HSE06 run on Sc2Zr5O13 (space group R3, rhombohedral) finished: theoretical band-gap energy = 5.50 eV
GW (G0W0@r²SCAN) run on Pb2P2O7 (space group P-1, triclinic), start: r²SCAN finished: theoretical band-gap energy = 5.98 eV
r²SCAN run on AcTaO4 (space group Cmc2_1, orthorhombic) finished: theoretical band-gap energy = 3.76 eV
r²SCAN run on U2RhGa3 (space group P6_3/mmc, hexagonal) finished: theoretical band-gap energy = 0.00 eV
GW (G0W0@r²SCAN) run on C4O2S4 (space group P21/c), start: r²SCAN finished: theoretical band-gap energy = 4.55 eV
HSE06 run on Rb2TiAs2O8 (space group Pnma) finished: theoretical band-gap energy = 5.74 eV
r²SCAN+rVV10 run on LaMg3 (space group Fm-3m, cubic), spin-restricted finished: theoretical band-gap energy = 0.00 eV; vs measured: LaMg3 (Fm-3m): band gap 0 eV (a metal, no gap)
HSE06 run on NaAsS2 (space group P21/c) finished: theoretical band-gap energy = 2.07 eV; vs measured: band gap 2.23 eV
r²SCAN+rVV10 run on YTa3N6 (space group P2_1/m, monoclinic) finished: theoretical band-gap energy = 0.80 eV
HSE06 run on lautite (CuAsS) (space group Pnma) finished: theoretical band-gap energy = 0.58 eV
r²SCAN run on CePdGa6 (space group P4/mmm) finished: theoretical band-gap energy = 0.00 eV
HSE06 run on Ca2MgGe2 (space group C2/m, monoclinic) finished: theoretical band-gap energy = 0.00 eV
an optimally tuned hybrid with spin-orbit coupling run on ordered In0.75Ga0.25P (space group I-42m, tetragonal) finished: theoretical band-gap energy = 1.58 eV; vs measured: In0.75Ga0.25P (P63mc): band gap 1.6 eV (nanostructure, 10 K, photoluminescence assigned to band-to-band emission)
HSE06 run on Ra4Ti3O10 (space group Fmm2) finished: theoretical band-gap energy = 4.26 eV
r²SCAN+rVV10 run on La2TeI2 (space group P-3m1, trigonal) finished: theoretical band-gap energy = 0.00 eV
DD-r²SCANH with spin-orbit coupling run on chalcopyrite CdSiAs2 (space group I-42d, tetragonal) finished: theoretical band-gap energy = 1.46 eV; vs measured: band gap 1.6 eV
HSE06 run on WCd11As24 (space group C222) finished: theoretical band-gap energy = 0.00 eV
HSEsol run on Cd8Si8Sb15P (space group C2, monoclinic) finished: theoretical band-gap energy = 1.04 eV
HSE06 run on Cu2ZrCl6 (space group P1) finished: theoretical band-gap energy = 2.98 eV
HSE06 run on Rb2ZrO3 (space group Pnma, orthorhombic) finished: theoretical band-gap energy = 5.20 eV
HSE06 run on LiAsSe2 (space group Cc, monoclinic) finished: theoretical band-gap energy = 1.13 eV; vs measured: band gap 1.06 eV (powder)
TASK run on Sn3O4 (space group P21/c) finished: theoretical band-gap energy = 2.88 eV; vs measured: Sn3O4 (P21/c): band gap 2.61 eV (nanostructure, diffuse reflectance)
HSE06 run on Mn3Nb6O11 (space group P-3m1, trigonal) finished: theoretical band-gap energy = 1.30 eV
HSE06 run on Ag16Mg7SnO32 (space group I-4, tetragonal) finished: theoretical band-gap energy = 0.00 eV